DFT results

With PBE+D3, we obtain for ZnMgO2 (R-3m) ((0001)-plane biaxial strain: +2.4%) (remark: doubtful) a lowest optical phonon at the zone centre (negative if imaginary) of 163.8 cm⁻¹.
With DFT (PBE), we obtain for Pb4Ti2Sb2O13 (Imm2) a volume of 14.0 Å³/atom.
Calculations on rock-salt RbI (Fm-3m) with PET-OMat-S (machine-learned potential) yield a volume of 52.6 Å³/atom. In experiments on RbI (Fm-3m), the volume is 49.21 Å³/atom (diffraction).
With Stillinger-Weber (force field), we obtain for Cd6S3SeTe2 (P3m1) (-1.5% [11-20] uniaxial strain) an energy relative to the unstrained cell of 1.472 meV/atom and a uniaxial stress, positive in tension of -1.124 GPa.
Calculations on NbSSe (P-3m1) with GFN1-xTB (tight binding) yield a density of states within about 0.4 eV of the Fermi level of 1.032 states/eV per atom and an energy relative to the P3m1 order of -2.543 meV/atom.
With RPBE, we obtain for NiPtSi (Pm) a volume of 13.4 Å³/atom.
Calculations on BaNi2GeAs (C2/m) with DFT (PBEsol) yield a lattice constant a of 12.03 Å, a lattice constant b of 4.148 Å, a lattice constant c of 8.484 Å, a density of 6.826 g/cm³, a mean distance to the nearest neighbour of 2.516 Å and a β of the conventional cell of 112.4 °.
Calculations on IrTi2HfSi4 (Pm) with DFT (PBEsol) yield a density of states within about 0.2 eV of the Fermi level of 0.498 states/eV per atom.
With DFT (r2SCAN), we obtain for Cu3TeS3Cl (R3m) ((0001)-plane biaxial strain: +1%) (remark: doubtful) a hole mass (harmonic mean over directions) of 0.854 m_e.
With PET-MAD-S 1.6 (machine-learned potential), we obtain for ZnCuS2 (P3m1) (+3% biaxial strain in (0001), no Poisson relaxation) a lowest optical phonon at the zone centre (negative if imaginary) of 73.11 cm⁻¹.
With DFT (PBEsol), we obtain for Ga5Hg (P-6m2) a density of 8.056 g/cm³, a mean distance to the nearest neighbour of 2.927 Å, a lattice constant a of 2.963 Å, a lattice constant c of 14.89 Å and a mean distance from the Hg site to its 12 nearest neighbours of 3.079 Å.
Calculations on Mg3CdO4 (P-4m2) with PET-OMat-S (machine-learned potential) yield a shear modulus (Hill average) of 39.26 GPa, a Young's modulus (Hill average) of 105.0 GPa, an elastic constant C11 of 177.9 GPa, an elastic constant C12 of 47.66 GPa, an elastic constant C13 of 95.72 GPa and an elastic constant C33 of 134.3 GPa.